First-principles data

| formula | space group | case | method | remark | net moment [μB per atom] | experimental value |
|---|---|---|---|---|---|---|
| Ca1 Eu1 Fe4 Si4 | No. 65 | (010) plane strained biaxially by -3%, remaining dimensions unchanged | HSE06 | - | 1.80 | - |
| Ca1 F6 Re1 | No. 148 | -0.8% [0001] uniaxial strain | PBEsol | - | 0.38 | - |
| Mn2 Rh3 Sb1 | No. 164 | (0001) in-plane biaxial strain of -3% | r2SCAN | - | 1.66 | - |
| ferrous chloride | No. 4 | - | rVV10 | not the ground state | 0.00 | FeCl2 (R-3m): saturation moment per atom = 1.467 μB (single crystal, in a saturating field, 4.2 K, saturation magnetisation above the metamagnetic transition) |
| Ag2 Ir1 Mn3 | No. 6 | - | PBEsol | - | 0.56 | - |
| Al2 Co3 Se6 | No. 146 | 120° magnetic order | HSE06 | - | 0.00 | - |
| Be5 Fe1 | No. 216 | -1.5% [001] uniaxial strain | LDA | - | 0.19 | - |
| Re1 S2 Se2 V1 | No. 187 | - | r2SCAN+rVV10 | - | 0.23 | - |
| Co3 Pt2 | No. 164 | - | LDA | - | 0.00 | - |
| americium oxychloride | No. 129 | +0.75% [110] uniaxial strain | mBEEF | - | 2.00 | - |
| Br6 Cs1 K1 Re1 | No. 216 | - | HISS | not the ground state | 0.33 | - |
| Cr3NbHf2N6 | P3m1 | at 2.5 GPa | rMGGAC | doubtful | 0.23 | - |